Simulation summary

Ga2S2BrI (Pmm2) by HSE06+D3(BJ) => theoretical E_g^dir 1.755 eV, VRH shear modulus G 21.42 GPa, Young's modulus (Voigt–Reuss–Hill average) 52.33 GPa, isotropic Poisson ratio (VRH) 0.222
RbPtO6Cl (P312) by HSE06 hybrid DFT => theoretical E_g^dir 3.427 eV
BaMn2Bi2 (I4/mmm), P = 1 GPa by HISS => theoretical E_g^dir 0.981 eV, maximum local spin moment 4.675 Bohr magnetons; vs observed: BaMn2Bi2 (ThCr2Si2-type, I4/mmm) at ambient pressure: ordered moment = 3.83 μB (single crystal, for Mn, 4 K, single-crystal neutron diffraction)
Li2CaOTe (P4/mmm), at the lattice parameters of Li2CaOSe by HSE12s => theoretical E_g^dir 2.573 eV
tungstenite (WS2) (P6_3/mmc) by DFT-LDA => theoretical E_g^dir 1.893 eV; vs observed: smallest direct gap = 1.98 eV (300 K, A exciton transition energy, exciton binding not added)
Mg2BeZnSe4 (I-42m) by HSE06 hybrid DFT => theoretical E_g^dir 3.287 eV
BaSiN2 (I-42d), +0.8% biaxial strain in the (110) plane by SOGGA11 => theoretical E_g^dir 2.780 eV; vs observed: unstrained BaSiN2 (Cmce): optical gap = 4.1 eV (roughly, at an unstated temperature)
ordered Al1.5Ga0.5O3 (Pc), -1% strain applied along the [010] axis by DFT (PBEsol) => theoretical E_g^dir 4.438 eV; vs observed: Al1.5Ga0.5O3 (alloy, R-3c): band gap = 7.88 eV (film, XPS energy-loss onset)
Zn2InGa3O8 (R-3m) by M06-SX => theoretical E_g^dir 4.239 eV
Ga4AlP3As2 (Imm2) by r2SCAN0+SOC => theoretical E_g^dir 2.850 eV
Ba3GeSn2O9 (P-3m1), at the lattice parameters of Ba3PbSn2O9 by HSE06 hybrid DFT (remark: doubtful) => theoretical E_g^dir 1.111 eV
RbAgPtF6 (P312) by DD-PBE0 => theoretical E_g^dir 7.134 eV
Sc3In2YN6 (Amm2) by WC => theoretical E_g^dir 0.507 eV
Pb3Mg2S5 (R-3m) by rev-vdW-DF2 => theoretical E_g^dir 1.049 eV
RbYS2 (R3m) by rSCAN => theoretical E_g^dir 3.490 eV
ZnBeSe2 (I-42d), +3% shear strain between [110] and [001] by HSE06 hybrid DFT => theoretical E_g^dir 3.513 eV
Sc2O2S (P-3m1), uniaxially strained by -4.5% along [0001], zero transverse strain by HSE06 hybrid DFT => theoretical E_g^dir 4.109 eV
beta-Sn3N4 by DFT (PBEsol) (remark: doubtful: the gap is so narrow that the bands may be crossed or inverted) => theoretical E_g^dir 0.102 eV; vs observed: Sn3N4 (γ, spinel, Fd-3m): band gap = 1.55 eV
GeSi2 (I-4m2), -1.2% strain applied along the [001] axis by PBE0 => theoretical E_g^dir 1.628 eV
YSc4GaN6 (Pmmm) by HISS => theoretical E_g^dir 1.914 eV
Rb2YBiS4 (P2/m), P = 4 GPa by HSE06 hybrid DFT => theoretical E_g^dir 3.055 eV
zinc-blende BeS (F-43m), at 4.5 GPa by Hartree-Fock => theoretical E_g^dir 13.95 eV
Hf2ZrS2Se4 (C2/m), -3% (001) biaxial strain, out-of-plane dimension fixed by rev-vdW-DF2 (remark: doubtful: the gap is so narrow that the bands may be crossed or inverted) => theoretical E_g^dir 0.413 eV
BaSnWO6 (P312) by r2SCAN meta-GGA => theoretical E_g^dir 2.979 eV